berndtite (tin(IV) sulfide) (space group P3̄m1), Si_Sn defect, with 11.1% silicon
functional: vdW-DF2
theoretical largest spacing between adjacent energy levels near the Fermi level: 1.291 eV
theoretical HOMO-LUMO gap: 1.291 eV
experiment: undoped SnS2 (P-3m1): band gap 2.34 eV (indirect absorption edge at 5-300 K)

wurtz-stannite Cu₂CdSiSe₄, As_Cu defect, 1-in-8 replacement
functional: HSE06
theoretical largest spacing between adjacent energy levels near the Fermi level: 1.349 eV
theoretical HOMO-LUMO gap: 1.349 eV

SiWO₅ (space group C2/c), In_Si defect, 1-in-4 replacement
functional: r²SCAN
theoretical largest spacing between adjacent energy levels near the Fermi level: 2.913 eV
theoretical HOMO-LUMO gap: 0.000 eV

cation-ordered rock-salt trilithium niobate, Hf_Nb defect, 1-in-4 replacement
functional: r²SCAN
theoretical largest spacing between adjacent energy levels near the Fermi level: 4.257 eV
theoretical HOMO-LUMO gap: 0.000 eV

B₄N₃P (space group Amm2), V_P[0] defect, 64-atom supercell
functional: HSE06
theoretical largest spacing between adjacent energy levels near the Fermi level: 0.939 eV
theoretical HOMO-LUMO gap: 0.939 eV
M_tot per cell: 1 Bohr magnetons
largest local spin magnetic moment μ_spin: 0.114 Bohr magnetons

bixbyite indium sesquioxide, W_In defect (site 1 of 2), 1-in-16 replacement
functional: HSE06
remark: doubtful: the moment doesn't fit the electron count, so bands are partly filled on this k-mesh
theoretical largest spacing between adjacent energy levels near the Fermi level: 2.496 eV
theoretical HOMO-LUMO gap: 0.000 eV
M_tot per cell: 2.75 Bohr magnetons
largest local spin magnetic moment μ_spin: 1.962 Bohr magnetons
experiment: undoped In2O3 (Ia-3): band gap 2.7 eV

Hf₃SiO₈ (space group P4̄3m)
functional: optB86b-vdW
theoretical largest spacing between adjacent energy levels near the Fermi level: 4.252 eV
theoretical HOMO-LUMO gap: 4.252 eV

In₆TiGa₁₁Sb₁₈ (space group P1)
functional: HSE06
theoretical largest spacing between adjacent energy levels near the Fermi level: 0.772 eV
theoretical HOMO-LUMO gap: 0.772 eV
largest local spin magnetic moment μ_spin: 0.980 Bohr magnetons